DFT results

HSE06+D3(BJ) run on C8H8Br4 in P2_1/c (remark: without LO-TO splitting) finished: maximum zone-center phonon frequency (no LO-TO splitting) = 3153 cm⁻¹
GAM run on K2AgCl in Cmcm, +6.75% shear strain between [001] and [100] finished: strain energy per atom = 4.789 meV per atom, shear stress = 0.621 GPa
MACE-MPA-0 (machine-learned potential) run on ordered Ge0.5Si0.5O2 in P-42_1m, (100) in-plane biaxial strain of -1.6% finished: cell volume per atom = 9 Å^3/atom
vdW-DF2 run on In5C3N in P6_3mc, (10-10) in-plane biaxial strain of -0.75% finished: cell volume per atom = 19 Å^3/atom
OFR2 run on VCrGaC in P6_3mc finished: density of states N(E) averaged over approximately EF ± 0.2 eV = 0.727 states/eV per atom
WC run on tin(II) oxide in Pca2_1 finished: directionally averaged hole effective mass (harmonic mean) = 0.883 m₀
OFR2 run on CrFe3S4 in P-43m (remark: doubtful) finished: magnetization M = 1.0 Bohr magnetons per atom
SevenNet-l3i5 (machine-learned potential) run on Zr2TiCu3 in P4/mmm finished: cell volume per atom = 17 Å^3/atom
vdW-DF-cx run on Mn2MoS4Se2 in P3m1 finished: magnetization M = 0.2 Bohr magnetons per atom
PET-OMat-S (machine-learned potential) run on Mg4Ag2Au4InGa in P2/m finished: lowest ω_opt(Γ) (< 0 if imaginary) = 32.96 cm⁻¹
HSE12 run on BaBiN3 in Pm-3m, at the lattice parameters of BaBiO3 finished: calculated bandgap = 0.0 eV
PET-OMat-S (machine-learned potential) run on MnPt6In in P4/mmm, +3.6% shear, axes [110] and [001] finished: strain energy per atom = 4.526 meV per atom, shear stress = 2.560 GPa
DFT-HSE06 run on Rb2SiAsP in Ima2, at the lattice parameters of K2SiAsP finished: mean nearest-neighbour distance = 2.728 angstrom, average Rb-site bond length (10 nearest neighbors) = 3.527 angstrom
DFT (LDA) run on CaMg5As4 in P-3m1, (0001) in-plane biaxial strain of +1% finished: calculated smallest direct gap = 1.116 eV
PET-OMat-S (machine-learned potential) run on TiPt2Si6 in P-3m1 finished: lowest ω_opt(Γ) (< 0 if imaginary) = 36.87 cm⁻¹
DFT-PBEsol run on Mo4GaTe4Se4 in F-43m, (001) in-plane biaxial strain of +0.75% (remark: doubtful: the smearing may have much effect on the result) finished: spin polarization around the Fermi energy = -6.13 %, max. atomic spin moment ms = 0.152 Bohr magnetons
PET-OMat-S (machine-learned potential) run on Ca2Pt2Al in Immm, under uniaxial strain of +1.5% in the [001] direction finished: cell volume per atom = 22 Å^3/atom
DFT-PBEsol run on Zr4MoGa in P4/mcc finished: enthalpy of formation = -0.2 eV/atom
MS0 run on TaW4MoN6 in P-6m2 finished: density of states N(E) averaged over approximately EF ± 0.4 eV = 0.468 states/eV per atom
DFT (LDA) run on Y3Te2S2 in C2/m finished: density of states N(E) averaged over approximately EF ± 0.2 eV = 0.382 states/eV per atom
optPBE-vdW run on delta′-NbN in P63/mmc, +3% uniaxial strain along [11-20] finished: cell volume per atom = 11 Å^3/atom; vs experimental value: unstrained NbN (P63/mmc): volume = 10.55 Å³/atom (diffraction)
DFT-r2SCAN run on Mo2Ir3Co3 in Pm, under uniaxial strain of +1% in the [100] direction finished: magnetization M = 0.4 Bohr magnetons per atom
r2SCAN+D3(BJ) run on Ga2AlNAs2 in P-3m1 finished: density of states N(E) averaged over approximately EF ± 0.2 eV = 0.305 states/eV per atom
SevenNet-0 (machine-learned potential) run on BaLa5O8 in I-4 (remark: doubtful: the cell is unstable against strain in DFT) finished: C44 = 25.81 GPa, νH = 0.386, polycrystalline P-wave velocity = 4.269 km/s, S-wave velocity of the polycrystalline material = 1.839 km/s, Debye temperature (elastic) = 245.6 K
DFT-HSE06 run on MgGeIn2O5 in P3m1, at the lattice parameters of CdGeIn2O5 finished: calculated bandgap = 1.8 eV
rev-vdW-DF2 run on carbon bisulfide in Pbcn (remark: doubtful) finished: CBM effective mass = 1.34 m₀
PET-OMat-S (machine-learned potential) run on NaRhSe2 in R-3m finished: bulk modulus B = 53 GPa
DFT-HSE06 run on FeCoNi14 in Amm2 finished: calculated bandgap = 0.0 eV
SevenNet-l3i5 (machine-learned potential) run on Co2Ir2CuRu2 in Pm finished: bulk modulus B = 230 GPa
N12 run on Ba2Bi2O5 in P2_1/c, at p = 1.5 GPa finished: CBM effective mass = 0.60 m₀
evGW0@r2SCAN run on KGeP in P63mc finished: calculated smallest direct gap = 1.913 eV
AM05 run on PbCdSn2Se4 in Imma (remark: doubtful: it includes the strain energy of another functional's geometry) finished: enthalpy of formation = -0.5 eV/atom